DFT results

1. monoclinic C₃GeSi₃Sn (Cm): GGA-PBE (remark: doubtful: it includes the strain energy of another functional's geometry) energy of mixing from SnSi3Ge4 and SnSi3C4 in the Cm structure -173.1 meV/atom
2. cubic AuGa₂ (110) (Fm3̄m), 6.6 Å slab: GGA-PBE surface energy 0.65 J/m²
3. rhombohedral CdPbTe₂ (R3̄m), neutral Cd-on-Te antisite (CdTe), 28-atom supercell: r²SCAN density of states within about 0.4 eV of the Fermi level 0.226 states/eV per atom
4. MnFe3 (P-6m2), (11-20) surface, 7.3 Å film: PW91 (remark: doubtful) density of states within about 0.2 eV of the Fermi level 1.950 states/eV per atom
5. 4H-niobium(IV) selenide (P6̄m2), atomically thin sheet, 1-layer: r2SCAN+D3(BJ) work function 5.71 eV [experiment: NbSe2 (P63/mmc): work function = 5.9 eV]
6. SnPb3TeSe3 (Cm), Sb substituting for Te, 1 in 4: PET-OMat-S (machine-learned potential) substitution energy 1.00 eV
7. tetragonal Al₂CoCu (P4/mmm): GGA-PBEsol lattice constant a 2.853 Å, lattice constant c 5.926 Å
8. orthorhombic CHf₂N (Pmmn): GGA-PBEsol density of states within about 0.2 eV of the Fermi level 0.181 states/eV per atom
9. trigonal Al₂GaInN₄ (112̄0) (P3m1), 6.5 Å slab: SevenNet-l3i5 (machine-learned potential) surface energy 1.47 J/m²
10. Fe2CoNi (P4/mmm), (110) surface, 6.2 Å film: GGA-PBE surface energy 1.95 J/m²
11. GaSSbSe₂, atomically thin sheet: GLLB-SC mean electron effective mass 0.37 electron masses
12. SSe₅Sn₃, Cl at the Se position (ClSe) (site 4 of 5) in a sheet, 1/15 substitution: GGA-PBEsol work function 5.19 eV
13. rhombohedral copper indium oxide (112̄0) (R3m), 5.2 Å slab: vdW-DF-cx surface energy 1.04 J/m²
14. GaInSSe, atomically thin sheet: PBEsol+D3 calculated widest gap near the Fermi level 1.397 eV, calculated gap between filled and empty levels 1.397 eV
15. trigonal SSeSnZn (P3m1): PBE+D3(BJ) volume 26.9 Å³ per atom
16. monoclinic Pt₃SSe₅ (Cm), As at the Se position (AsSe) (site 5 of 5), 1/15 substitution: LDA (remark: doubtful: it includes the strain energy of another functional's geometry) substitution energy -0.09 eV
17. tetragonal C₅HfSi₄ (I4̄), neutral vacancy on the C sublattice (VC) (next to 4 Si), 40-atom supercell: B3LYP calculated widest gap near the Fermi level 1.343 eV, calculated gap between filled and empty levels 0.000 eV
18. monoclinic CN₅Ta₄W₂ (Pm): PET-OMat-S (machine-learned potential) volume 11.4 Å³ per atom
19. Na3Li5Se4 (P-43m): GGA-PBE formation energy -1.14 eV per atom
20. rhombohedral CaIr₃O₈Sr (R3m), neutral Ca-on-Ir antisite (CaIr), 26-atom supercell: BLYP density of states within about 0.4 eV of the Fermi level 0.540 states/eV per atom
21. Hg3AsSe3SI (P63mc), sheet, 2 layers: HSE06@PBE (remark: doubtful) electron affinity 3.69 eV
22. Au2In3Sn (R-3m), (10-11) surface, 8.0 Å film: vdW-DF-C09 (remark: doubtful: it includes the strain energy of another functional's geometry) surface energy 0.88 J/m²
23. orthorhombic B₄Mn₂W (010) (Immm), 6.2 Å slab: r²SCAN net magnetic moment 0.71 μB per atom
24. GaSe, sheet: HSE06@PBE ionization potential 6.29 eV
25. monoclinic ordered Sc₀.₈Al₀.₂N (C2/m): LDA (remark: doubtful: it includes the strain energy of another functional's geometry) formation energy -2.18 eV per atom
26. hexagonal AlNiY (101̄0) (P6̄2m), 12.1 Å slab: GGA-PBE density of states within about 0.2 eV of the Fermi level 0.848 states/eV per atom
27. trigonal Al₂C₄Mo₃Nb₃ (P3̄m1): r²SCAN formation energy -0.39 eV per atom
28. tetragonal As₂Mg₂P₄Zn (P4̄2m): GGA-PBE volume 22.2 Å³ per atom
29. monoclinic CoHfNiSi₂ (010) (C2/m), 7.4 Å slab: r²SCAN density of states within about 0.2 eV of the Fermi level 0.835 states/eV per atom
30. As2O3 (Fdd2), sheet, 1 layer: r2SCAN+rVV10 electron affinity 1.83 eV
31. trigonal BGaNP (P3m1): GGA-PBE lattice constant a 3.209 Å, lattice constant c 5.393 Å, density 4.334 g/cm³, mean distance to the nearest neighbour 1.786 Å, mean distance from Ga to its 3 nearest neighbours 1.984 Å
32. trigonal PtSSe₃Sn (P3m1), neutral Sn-on-Se antisite (SnSe) (site 3 of 3), 24 atoms per supercell, pure elements as reference: PET-OMAD-S (machine-learned potential) (remark: doubtful: it includes the strain energy of another functional's geometry) formation energy 0.36 eV